At the DFT-PBEsol level, GaAl3N4 (space group P-4m2) shows a ΘD (elastic) of 805.8 K.

At the DFT-PBEsol level, layered LCO (space group R-3m) (+1.2% biaxial strain in the (0001) plane) shows a strain energy per atom of 2.755 meV per atom and an average in-plane stress (σxx + σyy)/2 (tensile > 0) of 5.021 GPa.

According to DFT-r2SCAN, B2 ZrRu (space group Pm-3m) (+3% biaxial strain in the (001) plane, other dimensions held) has an average DOS within approximately ±0.2 eV of the Fermi level of 0.265 states/eV per atom, a ħω_p (directional average) of 4.287 eV, a free-carrier plasma energy in the ab plane of 4.224 eV, a ħω_p,c of 4.409 eV, a bulk resistivity × MFP, directional mean of 20.51 10⁻¹⁶ Ω m² and an ab-plane ρ × λ of 21.05 10⁻¹⁶ Ω m².

Measurements on BeO (P63mc) find a formation enthalpy of -609.4 kJ/mol, or -3.158 eV/atom (298 K, Kubaschewski thermochemical tables). At the DFT-PBEsol level, wurtzite BeO (space group P63mc) shows a formation energy of -2.83 eV/atom.

As measured, unstrained BN (F-43m) has a volume of 5.91 Å³/atom (diffraction). According to PW91, c-boron nitride (+0.5% biaxial strain in the (111) plane) has a volume per atom of 6.0 Å³ per atom.

At the MACE-MPA-0 (machine-learned potential) level, GaInN2 (space group P3m1) (+1.2% biaxial strain in the (0001) plane) shows a volume per atom of 14.1 Å³ per atom.

According to PET-OMAD-S (machine-learned potential), Mo2Ta (space group I4/mmm) has an elastic tensor component C44 of 71.99 GPa, a VRH Poisson's ratio of 0.341, a polycrystalline longitudinal sound velocity of 5.183 km s⁻¹, an isotropic aggregate VS of 2.548 km s⁻¹ and a ΘD (elastic) of 337.9 K.

As measured, Sr (Fm-3m) has a volume of 56.32 Å³/atom (diffraction). At the DFT-PBEsol level, hexagonal close-packed strontium shows a volume per atom of 52.4 Å³ per atom.

At the DFT-PBE level, MgZnSe2 (space group R-3m) (remark: doubtful) shows a harmonic mean of the directional hole effective masses of 0.557 m_e.

As measured, MgB2 (P6/mmm) has a plasma energy of 6.3 eV (roughly, along c, from the spectral weight below 1.7 eV, at room temperature, by ellipsometry and reflectivity, on a single crystal). As measured, unstrained MgB2 (P6/mmm) has a plasma energy of 6.3 eV (in the basal plane, 295 K, ellipsometry and reflectivity). At the DFT-PBEsol level, AlB2-type magnesium diboride (space group P6/mmm) (+0.8% uniaxial strain along [0001]) shows an average DOS within approximately ±0.2 eV of the Fermi level of 0.234 states/eV per atom, an average Fermi velocity of 8.415 10⁵ m/s, a ħω_p (directional average) of 7.094 eV, a free-carrier plasma energy in the ab plane of 7.273 eV, a ħω_p,c of 6.722 eV and a bulk resistivity × MFP, directional mean of 8.999 10⁻¹⁶ Ω m².

According to DFT-r2SCAN, NbTa (space group P4/nmm) has a bulk elastic modulus of 189 GPa.

In experiments on unstrained InO6Sr2Ta (P21/c), the band gap is 3.84 eV (powder, diffuse reflectance). At the DFT (LDA) level, InO6Sr2Ta (space group I4/m) (on the lattice of Sr2GaTaO6) shows a calculated band gap of 4.64 eV.

At the DFT-r2SCAN level, ScTiN2 (space group P4/mmm) (1 + 1 superlattice) shows a phonon-limited basal-plane resistivity at room temperature of 22.87 μΩ-cm, a c-axis ρe-ph at room temperature of 15.19 μΩ-cm, an EPC constant λ of 0.552 and a mean free path of electrons at room temperature of 5.569 nm.

Measurements on LaSF (P4/nmm) find a volume of 19.09 Å³/atom (diffraction). According to DFT-PBEsol, LaSF (space group P4/nmm) has a volume per atom of 18.5 Å³ per atom.

According to DFT (LDA), La2O2Se (lanthanum oxyselenide) (space group P-3m1) (+1.5% uniaxial strain along [0001]) has a calculated Eg^dir of 2.480 eV.

Measurements on CdTe (F-43m) find a shear modulus of 13.9 GPa (polycrystal) and a Young's modulus of 38.4 GPa. According to DFT-PBEsol, wurtzite cadmium telluride has an isotropic shear modulus μ (Hill approximation) of 13.80 GPa, a VRH Young's modulus of 37.30 GPa, an elastic tensor component C11 of 61.07 GPa, an elastic tensor component C12 of 35.04 GPa and an elastic tensor component C13 of 28.22 GPa.

According to PET-OMAD-S (machine-learned potential), MoTa (space group Pm-3m) has a formation energy of -0.17 eV/atom.

In experiments on GaTi2 (P63/mmc), the formation enthalpy is -117 kJ/mol (give or take 0.015, by high-temperature direct synthesis calorimetry). At the PET-OMat-S (machine-learned potential) level, GaTi2 (space group P63/mmc) shows a formation energy of -0.41 eV/atom.

In the lab, TiC (Fm-3m) at ambient pressure shows a volume of 10.13 Å³/atom (diffraction). According to MEAM (force field), rock-salt TiC (space group Fm-3m) (at 12 GPa) has a volume per atom of 10.3 Å³ per atom.

According to GFN1-xTB (tight binding), Ge2Si (space group I41/amd) has a calculated band gap of 0.37 eV.

According to DFT-PBEsol, KNbO2 (space group P63/mmc) has a calculated Eg^dir of 1.503 eV.

At the DFT-r2SCAN level, rock-salt YS (space group Fm-3m) shows a room-temperature resistivity of 25.7 μΩ-cm.

Experimentally, YGa2 (P6/mmm) has a volume of 21.10 Å³/atom (diffraction). According to DFT-PBEsol, YGa2 (space group P6/mmm) has a volume per atom of 20.2 Å³ per atom.

Experiment gives MgS (Fm-3m) at ambient pressure a volume of 17.61 Å³/atom (diffraction). At the PET-MAD-S 1.6 (machine-learned potential) level, rock-salt MgS (space group Fm-3m) (at 5 GPa) shows a volume per atom of 16.7 Å³ per atom.

In experiments on unstrained PtS (P42/mmc), the volume is 18.36 Å³/atom (diffraction). At the SevenNet-0 (machine-learned potential) level, PtS (platinum(II) sulfide) (space group P42/mmc) (+0.5% uniaxial strain along [001]) shows a volume per atom of 19.1 Å³ per atom.

As measured, NbC (Fm-3m) has a shear modulus of 198 GPa (room-temperature experiment of Brown et al. 1966) and a Young's modulus of 580 GPa. According to DFT (LDA), NbC (niobium monocarbide) (space group P-6m2) has an average DOS within approximately ±0.2 eV of the Fermi level of 0.794 states/eV per atom, an average Fermi velocity of 3.750 10⁵ m/s, an isotropic shear modulus μ (Hill approximation) of 109.3 GPa, a VRH Young's modulus of 292.4 GPa, an elastic tensor component C11 of 496.8 GPa and an elastic tensor component C12 of 187.6 GPa.

According to DFT-PBE, GaGeHSr (space group P3m1) (+1.5% biaxial strain in the (0001) plane, other dimensions held) has a calculated Eg^dir of 0.224 eV.

According to DFT-r2SCAN, Ni3Sn2P2 (space group R-3m) has a calculated band gap of 0.00 eV.

At the DFT-PBEsol level, cubic strontium fluoride (-3.6% biaxial strain in the (001) plane) shows a calculated Eg^dir of 6.989 eV.

Measurements on CeO2 (Fm-3m) at ambient pressure find a volume of 13.19 Å³/atom (295 K, diffraction). At the PET-OMat-S (machine-learned potential) level, ceria (cerium dioxide) (at 5 GPa) shows a volume per atom of 13.2 Å³ per atom.

At the PET-OMAD-S (machine-learned potential) level, AlMoRu2 (space group Fm-3m) (remark: without LO-TO splitting) shows a highest optical phonon frequency at Γ of 310 cm-1.

According to DFT-r2SCAN, rock-salt magnesium selenide has a VRH Poisson's ratio of 0.216, a polycrystalline longitudinal sound velocity of 5.555 km s⁻¹, an isotropic aggregate VS of 3.342 km s⁻¹ and a ΘD (elastic) of 402.8 K.